DFT results

With rev-vdW-DF2, we obtain for monoclinic Bi2SbGaTe6 (No. 8) a volume of 32.6 Å³ per atom.
Calculations on S (P3121) with r2SCAN meta-GGA (remark: doubtful: it relaxed to a cell whose proportions differ from the given one's by over 8%) yield a volume of 26.9 Å³ per atom. Experiment gives S (Fddd) a volume of 25.76 Å³/atom (298 K, diffraction).
Calculations on orthorhombic PdCuAuSn (No. 25) with PET-OMat-S (machine-learned potential) yield a volume of 16.8 Å³ per atom.
Calculations on rhombohedral TaSiGe2 (No. 160) with DFT (PBE) yield a volume of 23.4 Å³ per atom.
Calculations on cubic Mn4N (tetramanganese nitride) (No. 221) with SevenNet-l3i5 (machine-learned potential) yield a volume of 10.5 Å³ per atom. In the lab, it shows a volume of 11.57 Å³/atom (diffraction).
With PW91, we obtain for LaCo2Si (R-3m) a volume of 17.4 Å³ per atom.
With DFT (PBEsol), we obtain for monoclinic Li5SbO5 (No. 12) (+3% [001] uniaxial strain) a volume of 9.9 Å³ per atom. Experiment gives unstrained Li5SbO5 (C2/m) a volume of 9.64 Å³/atom (diffraction).
With r2SCAN meta-GGA, we obtain for orthorhombic ordered Ba0.5Ca0.5TiO3 (No. 38) a volume of 12.2 Å³ per atom.
With DFT (PBEsol), we obtain for orthorhombic Sr2SnZrO6 (No. 25) a volume of 13.8 Å³ per atom.
With SevenNet-0 (machine-learned potential), we obtain for rhombohedral CuSbOS (No. 160) (P = 4 GPa) a volume of 16.7 Å³ per atom.
Calculations on Nb4C3Al (P63/mmc) with DFT (PBEsol) yield a volume of 12.7 Å³ per atom.
Calculations on orthorhombic ordered Sn0.5Ge0.5N (No. 46) with PW91 yield a volume of 14.7 Å³ per atom.